Calculations on C5H4Br2OS2 in C2/c, #15 (at p = 2 GPa) with rVV10 (remark: without LO-TO splitting) yield a highest zone-center phonon frequency of 3129 cm⁻¹.
With GGA-PBEsol, we obtain for CoTa7 in Im-3m, #229 (remark: without LO-TO splitting) a highest zone-center phonon frequency of 194 cm⁻¹.
With HSE06+D3, we obtain for chlorine in Cmce, #64 (at p = 3 GPa) (remark: without LO-TO splitting) a highest zone-center phonon frequency of 551 cm⁻¹. In the lab, Cl (Cmce) at ambient pressure shows a highest zone-centre phonon of 539 cm⁻¹ (Raman spectroscopy).
With r2SCAN+rVV10, we obtain for B3InN4 in Cm, #8 (remark: without LO-TO splitting) a highest zone-center phonon frequency of 1395 cm⁻¹.